Formula	Symmetry	Case	Functional	Remark	Calculated E<sub>g</sub> [eV]	measured
Fe<sub>2</sub>LaP<sub>2</sub>	I4/mmm, #139	under 6 GPa	PBEsol+DMFT	-	0.00	Fe2LaP2 (I4/mmm) at ambient pressure: band gap = 0 eV (a metal, no gap)
Be2Sn2PAs3	C2	+3% biaxial strain in the (001) plane	DSH	-	1.34	-
Ca2CoPt3	R-3m	-	HSE06	not the ground state	0.00	-
AlIn<sub>4</sub>P<sub>2</sub>Sb<sub>3</sub>	Cm, #8	(001) plane strained biaxially by +0.5%	Hartree-Fock	doubtful: the k-mesh, or the interpolation on it, may be too coarse	5.96	-
ordered AlSb<sub>0.75</sub>As<sub>0.25</sub>	Pm-3m, #221	-	HSE06	-	0.00	-
3R-gallium(II) selenide	-	-	HSE06+D3(BJ)	-	1.86	band gap = 2.0 eV
Li<sub>4</sub>Rb<sub>4</sub>SeTe<sub>3</sub>	I4mm, #107	-	r2SCAN	-	2.81	-
defect chalcopyrite manganese gallium selenide	-	-3.6% equibiaxial strain in (001), other strain components zero	r2SCAN	-	1.43	unstrained MnGa2Se4 (defective chalcopyrite, I-4): band gap = 2.67 eV (single crystal, 0 K, temperature-dependent optical absorption)
Ag<sub>2</sub>Au<sub>2</sub>InLa	Imm2, #44	-	r²SCAN+D3(BJ)	-	0.00	-
Hf2NSe	R3m	-	HSE06	-	0.00	-
Mg2STe	P3m1	-	mBJ	-	2.70	-
Cu2ZnSnSe3S	Cm	-	MS2	-	0.00	Cu2ZnSn(S0.25Se0.75)4 (alloy, kesterite, I-4): optical gap = 1.1 eV (film, solar cell absorber, S/(S+Se) ratio by EDS, external quantum efficiency)
NiAs-type chromium monotelluride	P6<sub>3</sub>/mmc, #194	-	LDA (VWN)	-	0.00	band gap = 0 eV (B8_1 (NiAs type), metallic, no gap)
Ga2NAs	P-4m2	-	optB86b-vdW	-	0.00	-
Al<sub>2</sub>As<sub>5</sub>BGaIn	Cm, #8	(001) plane strained biaxially by +3%	r2SCAN	-	0.87	-
In2AlGaB2N6	P1	at 1.5 GPa	HISS+SOC	-	3.55	-
WTiCN	R3m	at 7.5 GPa	HSE06	-	0.00	-
MgY2GeO6	R-3	-	HSE06	-	6.81	-
Al<sub>5</sub>C<sub>3</sub>N	P6<sub>3</sub>mc, #186	+2% equibiaxial strain in (0001), other strain components zero	HSE06	-	1.77	unstrained Al5C3N (alloy, P63/mmc): band gap = 2.2 eV
SnGeSi6	Pm	-	HSE06	-	0.44	-
TiMo2Ru	F-43m	at 9 GPa	GW (G0W0 from PBEsol)	-	0.00	-
ordered Sn<sub>0.875</sub>Si<sub>0.125</sub>	R3m, #160	-	r2SCAN	-	0.00	-
Ca<sub>2</sub>CrO<sub>4</sub>	I4/mmm, #139	-	r2SCAN	-	0.00	-
IrMoSi	Imma, #74	-	r2SCAN	-	0.00	-